ilmenite-type magnesium metastannate, (0001) slab, 18.8 Å thick film | PET-OMAD-S+D3(BJ) (machine-learned potential) | surface energy γ: 1.37 J m-2
trigonal Ge4Si3C in P3m1 | DFT-PBE | formation energy: 0.34 eV atom⁻¹
monoclinic SnGeTe2 in Cm, Al-on-Sn substitution, substituted fraction x = 1/9 | LAK (remark: doubtful: it includes the strain energy of another functional's geometry) | substitution energy E_sub: 0.66 eV
hexagonal CoAg in P-6m2, (11-20) slab, 5.3 Å thick film | PET-OMat-S (machine-learned potential) | surface energy γ: 1.00 J m-2
B1 lanthanum monoselenide, (1 1 0) slab, 12.8 Å thick film | DFT-PBEsol | mean nearest-neighbour distance: 2.959 Å | film thickness measured between the outermost atomic centers: 10.78 Å | separation of the closest pair of atoms: 2.875 Å
tetragonal MgZn4S5 in I-4, (1 0 0) slab, 4.3 Å thick film | r2SCAN+rVV10 | ionization energy: 6.64 eV
zinc-blende aluminum antimonide, (1 1 0) slab, 4.4 Å thick film | DFT-PBEsol | ionization energy: 5.16 eV; vs observed: ionisation energy 5.15 eV (single crystal, (110) face, photoelectric threshold)
rock-salt CaSe in Fm-3m, neutral Li interstitial, 32-atom cell | DFT-PBEsol (remark: doubtful) | total magnetization of the cell: 0.298 Bohr magnetons | maximum site-projected spin moment: 0.004 Bohr magnetons
rhombohedral Pb2SeTe in R-3m, (11-20) slab, 8.8 Å thick film | HSE03 | theoretical Eg^dir: 1.244 eV; vs observed: bulk PbSe0.5Te0.5 (alloy, Fm-3m): band gap 0.3 eV (300 K, optical gap)
ScGe2SbTe5 in P3m1, neutral Te vacancy (next to 3 Sb), 36-atom cell, from the pure elements | SevenNet-0 (machine-learned potential) (remark: doubtful: it includes the strain energy of another functional's geometry) | formation energy: 1.19 eV
hexagonal MgAl3B8 in P6/mmm, In-on-Mg substitution, substituted fraction x = 1/4 | DFT-PBE | unit cell dimension a: 3.032 Å | unit-cell parameter c: 13.43 Å | ⟨d⟩ from the doped site to its 12 NNs: 2.564 Å | ΔV_atom/V_atom: 1.415 %
Pb2SnSe3 in P2/m, neutral H interstitial, 24-atom cell, from the pure elements | PET-OMAD-S (machine-learned potential) | formation energy: 0.88 eV
CsLiBr2 in P4/nmm, (100) surface, 10.5 Å film | DFT-PBE | electron affinity: 1.76 eV
PbSe, (001) film, about 9 Å thick, with Mg for the outermost Pb | WC | electron affinity: 4.71 eV
monoclinic Ru2GeSi in P2_1, (1 0 0) slab, 14.3 Å thick film | DFT-PBE | work function: 4.67 eV
periclase (magnesia), (1 1 0) slab, 7.5 Å thick film | HSE06@PBE | electron affinity: 2.51 eV; vs observed: MgO (Fm-3m): electron affinity 0.85 eV
zinc-blende cuprous chloride, (1 1 0) slab, 13.1 Å thick film | DFT-PBEsol (remark: doubtful: the cells may differ in a second way, such as a distortion that only some of them made, so their differences needn't come from the stated change) | electron affinity: 4.17 eV
Sn2GeSi3N8 in R3m | DFT-PBEsol | harmonic mean of the directional hole effective masses: 1.116 m_e | modulus of rigidity (Hill average): 151.4 GPa | E_VRH: 373.1 GPa | elastic modulus C11: 463.3 GPa | elastic modulus C12: 131.9 GPa | elastic modulus C13: 98.70 GPa
tetragonal SnGeO4 in I4_1md, (1 1 0) slab, 7.0 Å thick film | PBE+D3 (remark: doubtful: it includes the strain energy of another functional's geometry) | surface energy γ: 1.09 J m-2
trigonal Al4TeSeS2 in P3m1, neutral vacancy on the S sublattice (site 2 of 2), 72-atom cell, μi = μi(pure element) | r2SCAN+rVV10 (remark: doubtful: it includes the strain energy of another functional's geometry) | formation energy: 4.41 eV
NiAs2 in C2/c, (001) surface, 13.1 Å film | DFT-PBEsol | mean nearest-neighbour distance: 2.282 Å | film thickness measured between the outermost atomic centers: 11.76 Å | separation of the closest pair of atoms: 2.226 Å
NaCl-type hafnium monocarbide, neutral vacancy on the C sublattice, supercell size: 32 atoms | DFT-PBEsol | average DOS within approximately ±0.4 eV of the Fermi level: 0.189 states/eV per atom
CaLi2 in I41/amd | DFT-PBEsol | unit cell dimension a: 6.136 Å | unit-cell parameter c: 8.676 Å
GeSi3 in C2, (100) surface, 13.5 Å film, hydrogen-capped | DFT (LDA) (remark: doubtful) | average DOS within approximately ±0.2 eV of the Fermi level: 0.036 states/eV per atom